First-principles data

Formula; Space group; System; Method; Theoretical energy gap [eV]; observed
rock-salt titanium(III) nitride; Fm-3m; (110) biaxial strain, ε = -1%; DFT (LDA); 0.00; unstrained TiN (rock-salt (B1), Fm-3m): band gap 0 eV (a metal, no gap)
Ca4PBiO; I4mm; (100) biaxial strain, ε = +0.5%; HSE06@PBE; 1.91; -
TaNbC2; C2/m; +1.6% uniaxial strain along [001]; DFT-r2SCAN; 0.00; -
L12 HfRh3; -; (001) biaxial strain, ε = -3.6%; DFT-PBEsol; 0.00; unstrained HfRh3 (Cu3Au type, Pm-3m): band gap 0 eV (a metal, no gap)
KLaTi2O6; P4/mmm; -; DFT-r2SCAN; 2.27; -
lanthanum yttrium scandium oxide LaY2ScO6; P3m1; -; HSEsol; 5.09; -
GaSc5N6; Amm2; -; DFT-r2SCAN; 1.14; -
ZrSSe; -; sheet; HSE06@PBE; 1.52; -
hafnium(IV) sulfide; Fd-3m; under biaxial strain of +2% in the (111) plane, other dimensions fixed; PBE0@PBE; 2.29; unstrained HfS2 (P-3m1): band gap 2.0 eV (indirect)
ordered W0.5Mo0.5SSe; Pm; +4.5% [100] uniaxial strain, lateral dimensions fixed; PBE0; 1.87; W0.5Mo0.5SSe (alloy, P63/mmc): optical gap 1.74 eV (nanostructure, UV-Vis absorbance)
delafossite copper aluminum dioxide; R-3m; -; DFT-HSE06; 3.34; -
vanadium molybdenum tantalum carbide VMo2TaC4; R3m; (10-10) biaxial strain, ε = -1.5%; DFT-PBE; 0.00; -
GeC7; P-43m; (001) biaxial strain, ε = -1%; HSEsol; 3.19; -
Al3PAs2; Imm2; -; HSE06@PBE; 2.10; -
yttrium thallium phosphide Y2TlP3; P-6m2; -; DFT-r2SCAN; 0.00; -
Si5C3Ge2; R3m; at 10 GPa; DFT (LDA); 0.00; -